{"formula": "HfS2Se2Ti", "case": "In substituting for Hf in a sheet, 25% In substitution", "xc": "DFT (PBEsol)", "work function [eV]": 5.84}
{"formula": "MoReS4", "sg": "Pm, monoclinic", "case": "isolated sheet, thickness 1 layer", "xc": "PBE+D3(BJ)", "work function [eV]": 4.47}
{"formula": "GeMn2Si(100)", "sg": "P21, monoclinic", "case": "13.8 Å thick", "xc": "DFT (r2SCAN)", "remark": "doubtful", "work function [eV]": 4.42}
{"formula": "CN2Nb2V(001)", "sg": "I4/mmm, tetragonal", "case": "6.7 Å thick", "xc": "DFT (r2SCAN)", "work function [eV]": 2.93}
{"formula": "Mo", "sg": "Im-3m", "case": "(110) surface, 11.2 Å film", "xc": "DFT (PBE)", "work function [eV]": 4.51, "expt.": "work function 4.95 eV ((110) face)"}
{"formula": "Ge2NiPd(100)", "sg": "Pmn21, orthorhombic", "case": "7.0 Å thick", "xc": "DFT (r2SCAN)", "work function [eV]": 4.60}
{"formula": "Hf4AuCu", "sg": "C2/m", "case": "(100) surface, 5.7 Å film", "xc": "DFT (PBE)", "work function [eV]": 3.84}
{"formula": "CHfN2Zr2(010)", "sg": "Imm2, orthorhombic", "case": "9.2 Å thick", "xc": "DFT (PBE)", "work function [eV]": 2.49}
{"formula": "NiSiTa(110)", "sg": "F-43m, cubic", "case": "4.0 Å thick", "xc": "WC", "work function [eV]": 4.29}
{"formula": "CdLi3(110)", "sg": "Fm-3m, cubic", "case": "13.9 Å thick", "xc": "DFT (LDA)", "work function [eV]": 2.93}
{"formula": "CoIr2(0001)", "sg": "P-3m1, trigonal", "case": "19.1 Å thick", "xc": "RPBE", "work function [eV]": 5.23}
{"formula": "Ta3Ge4Si2", "sg": "C222", "case": "(001) surface, 6.7 Å film", "xc": "DFT (PBE)", "work function [eV]": 4.05}
{"formula": "HfZr(10-10)", "sg": "R-3m, rhombohedral", "case": "3.6 Å thick", "xc": "DFT (PBEsol)", "work function [eV]": 3.92}
{"formula": "delafossite copper indium oxide(10-10)", "case": "4.8 Å thick", "xc": "PBE+D3", "work function [eV]": 5.32}
{"formula": "C54 TiSi2", "sg": "Fddd", "case": "(100) surface, 6.0 Å film", "xc": "DFT (PBE)", "work function [eV]": 3.99, "expt.": "TiSi2 (Fddd): work function 3.95 eV"}
{"formula": "ZnBi2O6", "sg": "P42/mnm", "case": "(001) surface, 19.9 Å film", "xc": "DFT (PBE)", "work function [eV]": 6.75}